{"formula": "Zn6PAs3", "sg": "R-3m", "xc": "DFT (LDA)", "atomic volume [Å³ per atom]": 18.6}
{"formula": "InGaAlP3", "sg": "P3m1, trigonal", "xc": "PET-MAD-S 1.6 (machine-learned potential)", "atomic volume [Å³ per atom]": 22.1}
{"formula": "VGe3", "sg": "Pm-3n, cubic", "case": "ε_[111] = -0.75%, uniaxial", "xc": "CHGNet 0.3.0 (machine-learned potential)", "atomic volume [Å³ per atom]": 17.0}
{"formula": "cubic perovskite BaTiO3", "case": "Pm-3m starting model", "xc": "r2SCAN+rVV10", "atomic volume [Å³ per atom]": 12.7, "measured": "volume 13.61 Å³/atom (diffraction)"}
{"formula": "rocksalt HfN", "sg": "Fm-3m, cubic", "case": "6 GPa", "xc": "MACE-MPA-0 (machine-learned potential)", "atomic volume [Å³ per atom]": 11.4, "measured": "HfN (Fm-3m) at ambient pressure: volume 11.53 Å³/atom (diffraction)"}
{"formula": "Sc4N3F3", "sg": "C2, monoclinic", "xc": "SevenNet-0 (machine-learned potential)", "atomic volume [Å³ per atom]": 13.0}
{"formula": "CdCoO2", "sg": "Pmc21, orthorhombic", "xc": "DFT-PBEsol", "atomic volume [Å³ per atom]": 13.6}
{"formula": "SnSi2", "sg": "P3m1, trigonal", "xc": "GFN1-xTB (tight binding)", "atomic volume [Å³ per atom]": 25.1}
{"formula": "LiBiHfTiO6", "sg": "F-43m", "case": "at 6 GPa", "xc": "DFT-PBEsol", "atomic volume [Å³ per atom]": 11.9}
{"formula": "rhombohedral LaAlO3", "sg": "R-3c", "case": "+3% uniaxial strain along [0001]", "xc": "vdW-DF", "atomic volume [Å³ per atom]": 11.8, "measured": "unstrained LaAlO3 (R-3c): volume 11.05 Å³/atom (diffraction)"}
{"formula": "V2S5", "sg": "Cmmm, orthorhombic", "case": "1 GPa", "xc": "MACE-MPA-0 (machine-learned potential)", "atomic volume [Å³ per atom]": 21.2}
{"formula": "AgAlO2", "sg": "Pna21", "case": "at 8 GPa", "xc": "PBE+D3(BJ)", "atomic volume [Å³ per atom]": 12.0, "measured": "AgAlO2 (Pna21) at ambient pressure: volume 12.73 Å³/atom (diffraction)"}